DFT results

* TiSiC<sub>2</sub> (P-4m2, #115): r2SCAN meta-GGA unit-cell parameter a 3.190 Å, c 4.619 Å, density 3.532 g/cm^3, avg. NN distance r<sub>NN</sub> 1.942 Å, minimum first-shell distance around Ti 2.029 Å, maximum distance from Ti to its first-shell neighbors 2.029 Å
* Ti<sub>2</sub>LaKO<sub>6</sub> (C2/m, #12): HSE06 hybrid DFT unit-cell parameter a 11.37 Å, b-axis lattice constant 5.410 Å, c 5.885 Å, density 3.652 g/cm^3, avg. NN distance r<sub>NN</sub> 1.975 Å, ∠(a, c) of the conventional cell 111.8 deg
* PtNi2Si2 (P4/mbm): r2SCAN meta-GGA unit-cell parameter a 6.461 Å, c 2.895 Å, density 10.13 g/cm^3, avg. NN distance r<sub>NN</sub> 2.374 Å
* HgAg<sub>2</sub>Br<sub>2</sub>I<sub>2</sub> (P1, #1): r2SCAN meta-GGA unit-cell parameter a 6.058 Å, b-axis lattice constant 6.362 Å, c 7.654 Å, density 5.604 g/cm^3, avg. NN distance r<sub>NN</sub> 2.724 Å, minimum first-shell distance around Ag 2.696 Å
* InPdPtSc (Imm2, #44): r2SCAN meta-GGA unit-cell parameter a 4.617 Å, b-axis lattice constant 4.620 Å, c 6.544 Å, density 10.97 g/cm^3, avg. NN distance r<sub>NN</sub> 2.829 Å, mean interatomic distance between scandium and its 8 nearest neighbouring atoms 2.830 Å
* CaZnOS (P63mc): HSE06 hybrid DFT unit-cell parameter a 3.755 Å, c 11.43 Å, density 3.652 g/cm^3, avg. NN distance r<sub>NN</sub> 2.113 Å; vs lab value: a = 3.757, c = 11.404 Å, density = 3.66 g/cm³ (hexagonal, calculated from lattice parameters)
* MgPd5 (Cmmm), +1.2% biaxial strain in the (001) plane: r2SCAN meta-GGA unit-cell parameter a 3.906 Å, b-axis lattice constant 12.01 Å, c 3.876 Å, density 10.16 g/cm^3, avg. NN distance r<sub>NN</sub> 2.751 Å, minimum first-shell distance around Pd 2.751 Å
* ReTaSi (P-62m, #189): r2SCAN meta-GGA unit-cell parameter a 6.827 Å, c 3.287 Å, density 14.84 g/cm^3, avg. NN distance r<sub>NN</sub> 2.528 Å